First-principles data

We ran optB88-vdW on a nanosheet of InS (bilayer, 180° twist, S on top of S) and found that its calculated smallest direct gap is 1.488 eV.
We ran GGA-PBE on ZrTiN2 (C2/m) and found that its calculated band gap is 0.00 eV.
We ran LDA on a sheet of SnTe2 (two layers, turned 180°, Te over Te) (remark: doubtful) and found that its density of states within about 0.2 eV of the Fermi level is 0.508 states/eV per atom.
When cubic LaAlO3 (Pm-3m) is calculated with GGA-PBEsol, the lattice constant a is 3.774 Å, the density is 6.606 g/cm³, the mean distance to the nearest neighbour is 2.043 Å and the mean distance from Al to its 6 nearest neighbours is 1.887 Å. Measurements on LaAlO3 (Pm-3m) find a = 3.78 Å (perovskite). Measurements on LaAlO3 (rhombohedral perovskite, R-3c) find a density of 6.51 g/cm³.
We ran revPBE on a sheet of VSSe (two layers, turned 180°, Se over V) and found that its net magnetic moment is 0.20 μB/atom.
We ran HSE06@PBE on InAlGaN3 (Pmm2, orthorhombic) (2/2 superlattice) and found that its calculated band gap is 2.21 eV.
We ran revTPSS on ThPS (P4/nmm, tetragonal) (remark: doubtful: the cells may differ in a second way, such as a distortion that only some of them made, so their differences needn't come from the stated change) and found that its density of states within about 0.4 eV of the Fermi level is 0.318 states/eV per atom.
We ran HSE06@PBE on Mo2S2TeSe (P3m1, trigonal) (1/1 superlattice) and found that its calculated band gap is 0.88 eV.
We ran PET-OMat-S (machine-learned potential) on HfSiC2 (P63mc, hexagonal) and found that its formation energy is -0.07 eV/atom.
We ran r²SCAN+D3(BJ) on CaH2 (Fm-3m, cubic) and found that its formation energy is -0.67 eV/atom. When CaH2 (orthorhombic, Pnma) is measured, the formation enthalpy is -181.5 kJ/mol, or -0.627 eV/atom.
We ran GGA-PBEsol on NaAgCl2 (P4/mmm, tetragonal) (1/1 superlattice) and found that its bulk modulus is 41 GPa.
When HfZrSeSTe2 (Pm, monoclinic) (1/1 superlattice) is calculated with PBE+D3(BJ), the volume is 25.8 Å³/atom.
We ran revPBE on NiPd (P4/nmm, tetragonal) (2/2 superlattice) and found that its net magnetic moment is 0.47 μB/atom.
When TaWSiGe (Pmm2, orthorhombic) (1/1 superlattice) is calculated with GGA-PBE, the mean distance from Ta to its 6 nearest neighbours is 2.675 Å.
We ran r²SCAN on NbAs (I41md, tetragonal) and found that its volume is 17.7 Å³/atom. In the lab, it shows a volume of 17.39 Å³/atom (diffraction).
When a sheet of ZrNBr is calculated with LDA, the electron affinity is 4.92 eV.
We ran SevenNet-l3i5 (machine-learned potential) on MgZnPI (Pc) (2 + 2 superlattice) and found that its shear modulus (Hill average) is 11.94 GPa and its Young's modulus (Hill average) is 31.32 GPa.
We ran PET-MAD-S 1.6 (machine-learned potential) on In2PAs (P-4m2, tetragonal) and found that its volume is 27.0 Å³/atom.
When MoN (P63/mmc) is calculated with optB88-vdW, the density of states within about 0.4 eV of the Fermi level is 0.426 states/eV per atom.
When Ge4S3Se4Te (P3m1) is calculated with r²SCAN+D3(BJ), the density is 5.166 g/cm³, the mean distance to the nearest neighbour is 2.517 Å, the lattice constant a is 3.531 Å, the lattice constant c is 24.71 Å and the mean distance from Ge to its 6 nearest neighbours is 2.544 Å.
We ran GGA-PBEsol on RbNaLi2Se4 (P-6m2, hexagonal) (3/3 superlattice) and found that its formation energy is -0.72 eV/atom.
When MoWB8 (Pmmm) (1 + 1 superlattice) is calculated with r²SCAN, the volume is 8.5 Å³/atom.
We ran GGA-PBE on Ti2MoWCN (Imm2, orthorhombic) (1/1 superlattice) and found that its density of states within about 0.4 eV of the Fermi level is 0.713 states/eV per atom.
We ran WC on Ga2Al2Se3S3 (P1, triclinic) (1/1 superlattice) and found that its mean electron effective mass is 0.23 m_e.